First-principles data

- orthorhombic strontium tetraborate in Pmn2_1: PBE0 atomic volume 8.4 Å^3/atom; vs observed: volume 8.37 Å³/atom (diffraction)
- orthorhombic ScSI in Pmmn, after r2SCAN+rVV10 structural relaxation: LAK computed minimum direct band gap 2.22 eV
- rocksalt europium(II) oxide: GGA-PBEsol atomic volume 15.3 Å^3/atom; vs observed: volume 17.01 Å³/atom (diffraction)
- rhombohedral cuprous chromite in R-3m: AM05 Cr spin magnetic moment ms 2.24 μB; vs observed: ordered moment 2.8 μB (for Cr, give or take 0.2, the largest moment of an elliptical helix, at 5 K, by neutron diffraction, on a single crystal)
- tetragonal uranium diarsenide in P4/nmm: vdW-DF2 (remark: in its own antiferromagnetic order) magnetic moment 0.00 μB per atom
- cubic strontium chloride: PBE0 unit cell dimension a 7.003 Å; vs observed: a = 6.97 Å (cF12)
- NaV2O4 in C2/c: SCAN unit cell dimension a 11.664 Å, cell length b 5.770 Å, unit-cell parameter c 5.091 Å, angle β between lattice vectors a and c 108.46 °
- Er-211 (Er211): r2SCANh (remark: 4f levels left out) computed minimum direct band gap 3.01 eV
- RbTiO(AsO4) in Pna21: DFT-LDA (remark: of the electrons alone, at long wavelengths) index of refraction 1.98, optical anisotropy Δn 0.132; vs observed: refractive index 1.9643 (single crystal, at 486.13 nm, greatest principal value, 293 K), size of the birefringence 0.0782 (at 1064 nm)
- Heusler Ni2HfAl in Fm-3m: r2SCAN-L unit cell dimension a 6.062 Å; vs observed: a = 6.08 Å
- monoclinic MnCuO2: r2SCAN+rVV10 atomic volume 11.3 Å^3/atom; vs observed: volume 11.38 Å³/atom (diffraction)
- monoclinic K4GeP4S12 in C2/c: AM05 unit cell dimension a 12.712 Å, cell length b 8.150 Å, unit-cell parameter c 23.620 Å, angle β between lattice vectors a and c 101.85 °
- cubic nickel disulfide: r2SCANh polycrystalline shear modulus G 70.5 GPa, isotropic modulus of elasticity E 169 GPa, ν_iso 0.195, c11 187 GPa, c12 44.8 GPa, c13 44.8 GPa
- gamma′-tetrairon nitride in Pm-3m: PBE+D3 Fe spin magnetic moment ms 2.97 μB; vs observed: ordered moment 2.01 μB (E2_1 cubic, for Fe, 3c site)
- NaCeP2Se6 in P21/c: DFT-LDA atomic volume 23.6 Å^3/atom; vs observed: volume 25.52 Å³/atom (293 K, diffraction)
- xenotime holmium orthophosphate: GGA-PBE atomic volume 12.1 Å^3/atom; vs observed: volume 11.86 Å³/atom (diffraction)
- orthorhombic VAgK2S4 in Fddd: PBE0 atomic volume 27.0 Å^3/atom; vs observed: volume 26.18 Å³/atom (diffraction)
- trigonal slaked lime in P-3m1: r2SCAN+rVV10 highest Γ phonon frequency (with NAC) 3803 cm^-1
- Heusler MnRu2Si in Fm-3m: BEEF-vdW atomic volume 13.0 Å^3/atom
- cubic indium(III) oxide: vdW-DF2 computed minimum direct band gap 0.62 eV; vs observed: optical gap 3.71 eV (bixbyite)
- La3LuSe6 in Pnnm: HSE06+D3 heat of formation -2.32 eV/atom
- marcasite-type ruthenium diantimonide in Pnnm: BEEF-vdW heat of formation -0.18 eV/atom; vs observed: formation enthalpy -0.1741 eV/atom (powder, high-temperature direct synthesis calorimetry)
- trigonal Cu3MgO6H6Cl2 in P-3m1: MS2 Cu spin magnetic moment ms 0.72 μB
- skutterudite rhodium triantimonide: revPBE+D3 bulk modulus 102 GPa; vs observed: bulk modulus 95 GPa (skutterudite, powder, 298 K, Birch fit below 10 GPa, B0' fixed at 6, high-pressure XRD)
- green phase CuSm2BaO5: r2SCAN+rVV10 atomic volume 14.2 Å^3/atom; vs observed: volume 14.42 Å³/atom (diffraction)
- monoclinic EuK2SiSe5 in P2_1/c, after r2SCAN+rVV10 structural relaxation: PBE0 computed E_gap 2.63 eV; vs observed: band gap 2.0 eV (monoclinic)
- tetragonal barium molybdate: PBE0 (remark: the highest polar mode's) zone-center TO phonon frequency 829 cm^-1
- tetragonal thorium oxyselenide in P4/nmm: HSE unit cell dimension a 4.016 Å, unit-cell parameter c 7.052 Å; vs observed: a = 4.04, c = 7.02 Å (PbFCl type)
- elemental silver: rev-vdW-DF2 longitudinal wave velocity vl 3.73 km s⁻¹, transverse sound speed cT 1.71 km s⁻¹, ΘD 219 K; vs observed: longitudinal speed of sound 3.6 km/s (isotropic), transverse speed of sound 1610 m/s, or 1.61 km/s (298 K), Debye temperature 215 K (representative value)
- rhombohedral YCsTe3O8 in R-3: vdW-DF-cx atomic volume 17.1 Å^3/atom; vs observed: volume 17.48 Å³/atom (298 K, diffraction)
- CsCl-type MgLa: r2SCAN0 unit cell dimension a 3.989 Å; vs observed: a = 3.965 Å (CsCl type, 298 K)
- C54 titanium disilicide, r2SCAN-optimized structure: RPA atomization energy per atom 4.97 eV/atom